DFT (LDA) run on D022 VAl3, biaxially strained by +3.6% in the (001) plane finished: theoretical band gap Eg = 0.00 eV
DFT (PBE) run on MgLuIn3Al3 in P-4m2 (remark: doubtful: it includes the strain energy of another functional's geometry) finished: formation energy from the elements = -0.09 eV/atom
rSCAN run on trigonal ordered HfS0.5SeTe0.5 in P3m1 (remark: doubtful: it includes the strain energy of another functional's geometry) finished: formation energy from the elements = -1.26 eV/atom
DFT (PBE) run on Na2ZrWS4 in P-6m2, +1.5% biaxial strain in the (11-20) plane finished: mean atomic volume = 19.3 Å^3/atom
DFT (PBEsol) run on NbTa5 in Cmmm finished: electronic DOS in a window of about ±0.2 eV centered on the Fermi energy = 1.303 states/eV per atom
DFT (PBEsol) run on TaVP2 in C2, +0.5% biaxial strain in the (001) plane finished: theoretical band gap Eg = 0.00 eV
DFT (PBEsol) run on tetragonal Cu8O3S in P-42m, uniaxial strain ε = +2% along [110] finished: conduction-band effective mass = 0.35 m_e
PBEsol0 run on rhombohedral ordered MgTi0.5Hf0.5O3 in R3, lattice fixed to that of Mg2TiGeO6 finished: theoretical direct gap Eg,dir = 6.478 eV
DFT (LDA) run on trigonal ordered W0.25Mo0.75N in P3m1, P3m1 ordering, 6% unlike pairs finished: formation energy from the elements = -0.76 eV/atom
DFT (PBEsol) run on rhombohedral ordered LiTa0.5Nb0.5O3 in R3, at 4 gigapascals finished: unit-cell edge length a = 5.080 Å, unit cell dimension c = 13.69 Å, mass density = 6.248 g/cm³, average nearest-neighbour interatomic distance = 1.919 Å, minimum distance from Nb to its nearest neighbors = 1.894 Å, longest Nb bond length in the first coordination shell = 2.069 Å
PBE+D3(BJ) run on Mg6O5S in P2/m, -2.25% uniaxial strain along [010] finished: theoretical band gap Eg = 1.84 eV
DFT (r2SCAN) run on HfSnS2Se2, two-dimensional crystal, uniaxial ΔL/L0 = -2% along the in-plane direction orthogonal to a shortest lattice vector finished: unit-cell edge length a = 3.739 Å, lattice parameter b = 6.407 Å, average nearest-neighbour interatomic distance = 2.578 Å, thickness t measured between outermost atomic centres = 3.060 Å, minimum distance from S to its nearest neighbors = 2.517 Å, longest S bond length in the first coordination shell = 2.685 Å
PBE+U run on 2H delafossite CuGaO2 (remark: doubtful: it includes the strain energy of another functional's geometry) finished: total energy with respect to the Cmmm (form 1) structure = -215.3 meV per atom
PET-MAD-S 1.6 (machine-learned potential) run on tetragonal PtZnSeTe in P4/mmm, +2.4% [110] uniaxial strain, lateral dimensions fixed finished: energy relative to the unstrained structure = 6.464 meV per atom, longitudinal stress in uniaxial tension (+) or compression (−) = 4.002 GPa
DFT (PBEsol) run on monoclinic IrPdNi2Si4 in Pm, biaxially strained by -1% in the (010) plane finished: longest Ni bond length in the first coordination shell = 2.830 Å, relative change in the (010) interplanar spacing = 1.374 %
PBE+D3(BJ) run on orthorhombic Sb in Cmce finished: mean atomic volume = 29.7 Å^3/atom [lab value: Sb (R-3m): volume = 30.14 Å³/atom (diffraction)]
rev-vdW-DF2 run on TiZrCN in R3m finished: electronic DOS in a window of about ±0.2 eV centered on the Fermi energy = 0.311 states/eV per atom, mean carrier speed at the Fermi energy = 6.505 10⁵ m/s
GW (G0W0 from PBE) run on half-Heusler YPdSb finished: theoretical direct gap Eg,dir = 1.323 eV
vdW-DF run on FeSi in P63/mmc, started as NiAs type finished: mean atomic volume = 11.8 Å^3/atom
HSE06@PBE run on GaS, two-dimensional crystal, uniaxial ΔL/L0 = +0.8% along the in-plane direction orthogonal to a shortest lattice vector finished: theoretical band gap Eg = 3.21 eV
DFT (r2SCAN) run on CdZnS2 in P3m1 finished: theoretical direct gap Eg,dir = 1.691 eV
DFT (LDA) run on fluorite-type SrF2, (110) biaxial strain, ε∥ = +2.4%, ε⊥ = 0 finished: theoretical band gap Eg = 6.36 eV
DFT (PBEsol) run on MnVO3 in R-3, at 6 GPa (remark: doubtful) finished: electronic DOS in a window of about ±0.2 eV centered on the Fermi energy = 0.401 states/eV per atom, spin polarization near the Fermi level = -58.11 %
DFT (PBE) run on trigonal Co2NiSi6 in P-3m1, biaxially strained by +1.2% in the (11-20) plane finished: electronic DOS in a window of about ±0.2 eV centered on the Fermi energy = 0.237 states/eV per atom, energy relative to the unstrained structure = 3.419 meV per atom, mean in-plane stress (negative in compression) = 3.625 GPa